DFT results

r2SCAN run on O2 Si1 in C2, -0.75% [100] uniaxial strain finished: average volume per atom = 17 A^3/atom; vs lab value: unstrained O2 Si1 (P3121): volume = 12.58 Å³/atom (diffraction)
r2SCAN run on perovskite Ni3MgC (remark: doubtful: the cells may be in different spin or electronic states, so their differences needn't come from the stated change) finished: density of states N(E) averaged over approximately EF ± 0.4 eV = 0.708 states/eV per atom
MACE-MPA-0 (machine-learned potential) run on scandium tungsten oxide (ScWO4) in Cmmm (remark: doubtful: it relaxed to a cell whose proportions differ from the given one's by over 8%) finished: average volume per atom = 12 A^3/atom
MACE-MPA-0 (machine-learned potential) run on Ba2 O1 S1 in R-3m finished: ΔEf = -2.2 eV atom⁻¹
PET-OMAD-S (machine-learned potential) run on lanthanum magnesium germanide (LaMg4Ge3) in P4/mmm finished: isotropic shear modulus μ (Hill approximation) = 26.10 GPa, E_Hill = 67.46 GPa, stiffness matrix element C11 = 95.29 GPa, stiffness matrix element C12 = 30.83 GPa, stiffness matrix element C13 = 40.43 GPa, stiffness matrix element C33 = 74.69 GPa
AM05 run on TaRhPt intermetallic in Imm2 finished: calculated E_gap = 0.0 eV
HISS run on ordered Sn0.4375Ge0.375Si0.1875 in Pm finished: calculated E_gap = 0.0 eV
rSCAN run on Al1 As1 B3 P3 in Amm2 finished: average volume per atom = 14 A^3/atom
SevenNet-l3i5 (machine-learned potential) run on Ta2CoAl3 intermetallic in R-3m finished: min. optical phonon freq. at Γ (imag. as negative) = 70.21 cm⁻¹
PBEsol run on NbPt3 intermetallic in Pm-3m finished: density of states N(E) averaged over approximately EF ± 0.2 eV = 1.341 states/eV per atom, Fermi-surface average of vF = 2.552 10⁵ m/s
PET-OMat-S+D3(BJ) (machine-learned potential) run on Br1 Ga1 I1 in C2/m (remark: doubtful: the cell and its end members may not have kept one structure) finished: energy of mixing ΔE_mix (reference states: GaI2 and GaBr2, both in space group C2/m) = 7.083 meV/atom
r2SCAN run on B1 Ga2 In1 P4 in R3m, +1% equibiaxial strain in (0001) finished: strain component in the direction normal to (0001) = -0.418 %
rSCAN run on Ga2AlNP2 in I-4m2 finished: ΔEf = -0.4 eV atom⁻¹
PBEsol run on Ba1 Cd1 O1 Se1 in P6_3mc, same cell size and shape as BaCdOS finished: calculated direct band gap = 1.743 eV
AK13 run on SnSi5 in Imm2, -4.5% uniaxial strain along [001], other dimensions held finished: calculated E_gap = 0.9 eV
mBEEF run on lanthanum yttrium oxide (LaYO3) in R-3 finished: average volume per atom = 16 A^3/atom